* cubic Pt (Fm3̄m): EAM (force field) VRH shear modulus G 62.15 GPa, Hill-averaged Young's modulus 173.6 GPa, c11 341.9 GPa, c12 250.1 GPa, c44 76.12 GPa; vs measured: shear modulus 62 GPa, Young's modulus 170 GPa (fcc, 293 K), C11 346.7 GPa (fcc, 298 K), C12 245.8 GPa (single crystal, 300 K, inelastic X-ray scattering), C44 73.4 GPa (single crystal, 300 K, inelastic X-ray scattering)
* B2 PtAl (Pm-3m): PET-OMat-S (machine-learned potential) VRH shear modulus G 31.22 GPa, Hill-averaged Young's modulus 88.60 GPa, total-energy difference E − E_P213 112.0 meV atom⁻¹, Poisson's ratio (Hill) 0.419
* rhombohedral ordered Cd₀.₂Zn₀.₈Te (R3m): SevenNet-l3i5+D3(BJ) (machine-learned potential) VRH shear modulus G 16.59 GPa, Hill-averaged Young's modulus 44.62 GPa, c11 75.43 GPa, c12 36.11 GPa, c13 31.09 GPa, c33 84.81 GPa
* tetragonal LuIn₂Al (P4/mmm), at the lattice parameters of LuIn₂Ga: PW91 VRH shear modulus G 28.47 GPa, Hill-averaged Young's modulus 73.39 GPa, c11 99.59 GPa, c12 38.56 GPa, c13 39.19 GPa, c33 89.74 GPa
* rhombohedral Rb₂Cs₂PI (R3̄m): GGA-PBE VRH shear modulus G 3.35 GPa, Hill-averaged Young's modulus 8.75 GPa, c11 13.18 GPa, c12 7.12 GPa, c13 4.84 GPa, c33 9.03 GPa
* Mg2Cd2Zn3Te7 (R3m): SevenNet-0+D3(BJ) (machine-learned potential) VRH shear modulus G 11.75 GPa, Hill-averaged Young's modulus 32.33 GPa, c11 62.48 GPa, c12 35.19 GPa, c13 31.95 GPa, c33 66.19 GPa
* Y2ScInN4 (R3m): SevenNet-l3i5 (machine-learned potential) VRH shear modulus G 88.88 GPa, Hill-averaged Young's modulus 228.0 GPa, c11 309.1 GPa, c12 120.7 GPa, c13 102.3 GPa, c33 305.6 GPa
* orthorhombic Be₃ZnO₄ (Amm2): MACE-MPA-0 (machine-learned potential) VRH shear modulus G 72.37 GPa, Hill-averaged Young's modulus 188.3 GPa
* α-quartz GeO2 (P3221): LDA VRH shear modulus G 19.81 GPa, Hill-averaged Young's modulus 52.17 GPa, c11 61.12 GPa, c12 34.39 GPa, c13 31.53 GPa; vs measured: C11 64 GPa (single crystal, Brillouin scattering), C12 25.1 GPa (single crystal, Brillouin scattering), C13 32 GPa (single crystal, Brillouin scattering); GeO2 (amorphous): Young's modulus 43.1 GPa; GeO2 (amorphous, vitreous): shear modulus 18.1 GPa (298 K)
* trigonal ScCu₂GaO₄ (P3̄1m): MACE-MPA-0 (machine-learned potential) VRH shear modulus G 47.23 GPa, Hill-averaged Young's modulus 126.6 GPa, highest phonon frequency at q = 0 for the cell used in the calculation 702.2 1/cm, energy relative to the ordered P3̄m1 structure 8.220 meV atom⁻¹, Poisson's ratio (Hill) 0.340, longitudinal wave speed cL in a polycrystal 6.155 km s⁻¹
* rock-salt LaP (Fm-3m): PET-OMAD-S (machine-learned potential) VRH shear modulus G 20.14 GPa, Hill-averaged Young's modulus 54.97 GPa, c11 151.6 GPa, c12 25.65 GPa, c44 7.02 GPa, Poisson's ratio (Hill) 0.364
* tetragonal NaCuO (P4/mmm): MACE-MPA-0 (machine-learned potential) VRH shear modulus G 34.44 GPa, Hill-averaged Young's modulus 85.76 GPa, highest phonon frequency at q = 0 for the cell used in the calculation 715.8 1/cm, Poisson's ratio (Hill) 0.245, longitudinal wave speed cL in a polycrystal 5.190 km s⁻¹, speed of sound (shear waves, polycrystal) 3.017 km s⁻¹
* cubic NdNi₃C (Pm3̄m): SevenNet-l3i5 (machine-learned potential) VRH shear modulus G 28.86 GPa, Hill-averaged Young's modulus 80.83 GPa, c11 228.6 GPa, c12 88.65 GPa, c44 14.39 GPa
* W (Im-3m): GFN1-xTB (tight binding) VRH shear modulus G 140.7 GPa, Hill-averaged Young's modulus 362.1 GPa, c11 424.3 GPa, c12 212.3 GPa, c44 170.1 GPa, Poisson's ratio (Hill) 0.287; vs measured: shear modulus 160.6 GPa (293 K), Young's modulus 407 GPa (wire), C11 501 GPa (bcc), C12 198 GPa (bcc), C44 151.4 GPa (cubic, single crystal, 293 K), Poisson's ratio 0.28 (polycrystal, 295 K)
* osbornite (TiN): CHGNet 0.3.0 (machine-learned potential) VRH shear modulus G 73.67 GPa, Hill-averaged Young's modulus 201.4 GPa, c11 389.9 GPa, c12 182.8 GPa, c44 58.50 GPa, Poisson's ratio (Hill) 0.367; vs measured: shear modulus 173 GPa (Brillouin scattering), Young's modulus 340 GPa, C11 625 GPa (cubic), C12 165 GPa (cubic), C44 163 GPa (cubic), Poisson's ratio 0.22 (ceramic)
* trigonal TiSiC₂ (P3m1): PET-MAD-S 1.6 (machine-learned potential) VRH shear modulus G 91.04 GPa, Hill-averaged Young's modulus 234.0 GPa, c11 334.8 GPa, c12 101.2 GPa, c13 101.1 GPa, c33 358.1 GPa
* hexagonal TiCrB (P6̄2m): PET-OMat-S (machine-learned potential) VRH shear modulus G 120.1 GPa, Hill-averaged Young's modulus 301.1 GPa, c11 365.9 GPa, c12 129.9 GPa, c13 134.9 GPa, c33 303.9 GPa
* cubic AlN (F4̄3m), at the lattice parameters of GaN: GGA-PBE VRH shear modulus G 111.7 GPa, Hill-averaged Young's modulus 259.2 GPa, c11 219.9 GPa, c12 80.98 GPa, c44 153.5 GPa; vs measured: unstrained AlN (P63mc): shear modulus 137 GPa (ceramic, 298 K, hot-pressed); unstrained AlN (wurtzite, P63mc): Young's modulus 300 GPa (ceramic)
* cubic V₃WC₄ (Pm3̄m): MACE-MPA-0 (machine-learned potential) VRH shear modulus G 171.9 GPa, Hill-averaged Young's modulus 444.9 GPa, c11 699.4 GPa, c12 190.9 GPa, c44 131.6 GPa
* monoclinic Cu₂InGaO₄ (C2/m): GGA-PBEsol VRH shear modulus G 47.90 GPa, Hill-averaged Young's modulus 129.8 GPa, Poisson's ratio (Hill) 0.354, longitudinal wave speed cL in a polycrystal 5.780 km s⁻¹, speed of sound (shear waves, polycrystal) 2.744 km s⁻¹
* trigonal V₅NbC₃N₃ (P3m1): GFN1-xTB (tight binding) VRH shear modulus G 99.85 GPa, Hill-averaged Young's modulus 257.0 GPa, c11 348.7 GPa, c12 149.0 GPa, c13 130.9 GPa, c33 297.5 GPa
* Ti4CP (I-4m2): SevenNet-l3i5 (machine-learned potential) VRH shear modulus G 43.16 GPa, Hill-averaged Young's modulus 112.4 GPa, c11 270.9 GPa, c12 39.15 GPa, c13 37.74 GPa, c33 128.6 GPa
* Ga6PAs5 (P3m1): PET-OMAD-S+D3(BJ) (machine-learned potential) VRH shear modulus G 39.25 GPa, Hill-averaged Young's modulus 99.65 GPa, c11 129.7 GPa, c12 54.05 GPa, c13 31.67 GPa, c33 154.1 GPa
* trigonal NiCuAl₂ (P3m1): EAM (force field) (remark: doubtful: it relaxed to a cell whose proportions differ from the given one's by over 8%) VRH shear modulus G 28.95 GPa, Hill-averaged Young's modulus 77.40 GPa, c11 112.2 GPa, c12 65.17 GPa, c13 54.20 GPa, c33 140.6 GPa